Computed values

At the r²SCAN level, Hf2GaBi3 (P-4m2) shows a bulk modulus of 86 GPa. According to r²SCAN, WIr2 (Cmcm) has a states at Fermi level with spin-orbit coupling of 0.58 per eV per atom and a cohesive energy with spin-orbit coupling of 7.13 eV/atom. At the r2SCAN+rVV10 level, Na2AgPbCl8 (P-1) shows a distance to the next valence band of its spin of 0.45 eV. According to r²SCAN, YCo3B2 (P6/mmm) has a mean Bader basin volume (Y) of 13.0 Å³, a mean Bader basin volume (Co) of 11.4 Å³ and a mean Bader basin volume (B) of 8.6 Å³. According to r2SCAN+rVV10, Pt(SO4)2 (platinic sulfate) (P21/c) has a formation energy of -1.01 eV per atom. As measured, NdPO4 (P21/c) has a bulk modulus of 127 GPa (polycrystal). At the r²SCAN level, NdPO4 (P6222) shows a bulk modulus of 106 GPa. At the r²SCAN level, Ca2Cu5Zn12 (R-3m) shows a permittivity at 633 nm (ε1) of -19 and a permittivity at 633 nm (ε2) of 12. At the r²SCAN level, Fr3KF4 (Cmmm) shows an energy above hull of 36 meV/atom, a density of 6.08 g/cm³ and a formation energy with spin-orbit coupling of -2.771 eV/atom. According to r²SCAN, Ba2Ag4Zn3Sn (P-4m2) has a bulk modulus of 52 GPa. According to r²SCAN, SrCu(CO3)2 (P-1) has a volume of 11.8 Å³ per atom. According to r²SCAN, GaAl(PO4)2 (C2) has a quadrupole coupling size (Al) of 1.95 MHz, a highest NQR line (Al) of 0.543 MHz, a field gradient Vzz (P) of 0.53 ×10²¹ V/m² and a field gradient's asymmetry (P) of 0.86. According to r²SCAN, HfMn (Pm-3m) has a states at Fermi level with spin-orbit coupling of 1.40 per eV per atom and a cohesive energy with spin-orbit coupling of 4.64 eV/atom. At the r²SCAN level, SrCaAu2 (P4/mmm) shows a formation energy of -0.79 eV per atom. According to r²SCAN, CaHfCu2 (P4/mmm) has a wavelength (dip in reflectance) of 430 nm and a reflectance (dip in reflectance) of 33 %. According to r²SCAN, SrAg5Zn2 (Immm) has a unscreened plasma energy of free electrons of 5.63 eV, a least unscreened plasma energy over polarisations of 5.37 eV, a lowest plasmon of 3.89 eV, a width of clear window above plasmon of 0.00 eV, a plasmonic quality −ε1/ε2 at 633 nm of 2.3 and a sunlight absorbed by an opaque piece of 18 %. At the r²SCAN level, MoFeIr2 (I4/mmm) shows a volume of 14.0 Å³ per atom.